With r2SCAN+D4, we obtain for trigonal Cd2SeCl2 [P3m1, #156] a theoretical least direct gap of 0.61 eV.

With HSE06 hybrid DFT, we obtain for trigonal Pr6O8Se [P-31m, #162] (remark: 4f levels left out) a theoretical least direct gap of 4.43 eV.

Calculations on NaCl-type HoN with r2SCAN meta-GGA (remark: 4f levels left out) yield a theoretical least direct gap of 0.86 eV. In experiments on HoN (Fm-3m), the smallest direct gap is 1.48 eV (film, optical spectroscopy).

Calculations on K2Li2SiSe4 [C222] with HSE06 hybrid DFT yield a theoretical least direct gap of 3.06 eV.

Calculations on rosiaite-type SrSb2O6 with r2SCAN meta-GGA yield a theoretical least direct gap of 4.03 eV.

Calculations on tetragonal Na2BaUOS4 [P4/mmm, #123] with HSE06 hybrid DFT yield a theoretical least direct gap of 1.14 eV.

Calculations on K2In2Al3F13 [C2/m] with HSE06 hybrid DFT yield a theoretical least direct gap of 3.37 eV.

With HSE06 hybrid DFT, we obtain for triclinic KSn2F5 [P-1, #2] a theoretical least direct gap of 4.29 eV.

Calculations on rhombohedral K4TeSe2 [R-3m, #166] with HSE06 hybrid DFT yield a theoretical least direct gap of 2.15 eV.

Calculations on tetragonal AgBrF4 [I4/mcm, #140] with r2SCAN+rVV10 yield a theoretical least direct gap of 1.84 eV.

With HSE06 hybrid DFT, we obtain for YBiCI2 [P3m1] a theoretical least direct gap of 2.20 eV.

Calculations on pseudobrookite Sc2TiO5 with HSE06 hybrid DFT yield a theoretical least direct gap of 5.01 eV.

With HSE06 hybrid DFT, we obtain for Ra2YSbO6 [Fm-3m] a theoretical least direct gap of 5.33 eV.

Calculations on trigonal Cs2LiScCl6 [P-3m1, #164] with HSE06 hybrid DFT yield a theoretical least direct gap of 5.47 eV.

Calculations on rhombohedral Cs3Ag3As2 [R-3m, #166] with r2SCAN+rVV10 yield a theoretical least direct gap of 1.77 eV.

Calculations on orthorhombic Na2BeI4 [Fddd, #70] with HSE06 hybrid DFT yield a theoretical least direct gap of 4.59 eV and a theoretical band gap with spin-orbit coupling of 4.32 eV.

With HSE06 hybrid DFT, we obtain for orthorhombic CsZnInCl4 [Pnma, #62] a theoretical least direct gap of 4.54 eV.

Calculations on rhombohedral BaBiO3 [R-3, #148] with HSE06 hybrid DFT yield a theoretical least direct gap of 1.82 eV and a theoretical band gap with spin-orbit coupling of 0.67 eV.

Calculations on cubic K2Be2O3 [I2_13, #199] with HSE06 hybrid DFT yield a theoretical least direct gap of 4.34 eV.

With r2SCAN meta-GGA, we obtain for monoclinic Mn7NiSi12P [Cc, #9] a theoretical least direct gap of 0.76 eV.

With HSE06 hybrid DFT, we obtain for hexagonal KYO2 [P6_3/mmc, #194] a theoretical least direct gap of 5.87 eV.

Calculations on trigonal Li3InO3 [P-31m, #162] with HSE06 hybrid DFT yield a theoretical least direct gap of 4.79 eV.

Calculations on tetragonal CuGaGe2P4 [I-4, #82] with HSE06 hybrid DFT yield a theoretical least direct gap of 1.64 eV.

Calculations on α-GaGeTe with HSE06 hybrid DFT yield a theoretical least direct gap of 0.91 eV.